First-principles data

At the r²SCAN level, orthorhombic magnesium sulfide in Pnma shows a magnetic moment of 0.0 μ_B/atom. According to r²SCAN, trigonal Mo₇Al₃N₁₂ in P312 has a formation energy per atom of -0.8 eV atom⁻¹. Experiment gives Fe0.75Pt0.25 (Pm-3m) a saturation moment per atom of 2.15 μB. At the r²SCAN level, tetragonal PtFe₃ in P4/mmm shows a magnetic moment of 2.3 μ_B/atom. At the HSE06 level, Ba3MgGe2O8 in P-3 shows a computed E_gap of 5.7 eV. At the r²SCAN level, Ba3Ta4O12 in I4/mmm shows a volumetric mass density of 8.34 g cm⁻³, an energy above the lowest-energy combination of other phases of 23 meV/atom, an E_coh of 7.00 eV atom⁻¹ and a density of states at the Fermi level of 0.18 per eV per atom. According to r²SCAN, a (151) slab of orthorhombic Ga₂Ta in Cmcm has a γ_surf of 1.7 J m-2. According to r²SCAN, cubic SnPdU in F4̄3m has a magnetic moment of 0.0 μ_B/atom. According to r²SCAN, Pt10Zn6B in Imm2 (no spin) has a V/N of 14 Å^3/atom. At the r²SCAN level, trigonal Ta₁₂C₇ in P31m shows a magnetic moment of 0.0 μ_B/atom. At the a hydrogen-like model (on r2SCAN's band mass) level, interstitial H in Ti6Ga2O in Fm-3m (remark: a hydrogen-like estimate) shows a donor ionization energy of 0.00 eV and an ionization energy of the deepest defect level, measured from the nearer band edge of 0.00 eV. According to r2SCAN+U, a neutral vacancy on the manganese sublattice (VMn) in triclinic CaMn₂P₄O₁₄ in P1 (Mn-rich) has an E_f of 9.2 eV. At the r2SCAN+rVV10 level, monoclinic Al₂In₂PtPd₇ in Pm shows a V/N of 15 Å^3/atom. At the r²SCAN level, rhombohedral Pt₂Ca₃ in R3̄ shows a volumetric mass density of 6.78 g cm⁻³, an energy above the lowest-energy combination of other phases of -17 meV/atom, an E_coh of 4.43 eV atom⁻¹ and a density of states at the Fermi level of 0.38 per eV per atom. At the r²SCAN level, the (010) surface of La2YScO6 in P21/c shows a γ_surf of 1.2 J m-2. At the r2SCAN+U level, K2Li3MnO4 in P42/nnm shows a V/N of 13 Å^3/atom. At the RPBE level, a (114) slab of tetragonal Ga₂ZnHf in I4/mmm shows an E_ads(H) from RPBE of -0.16 eV.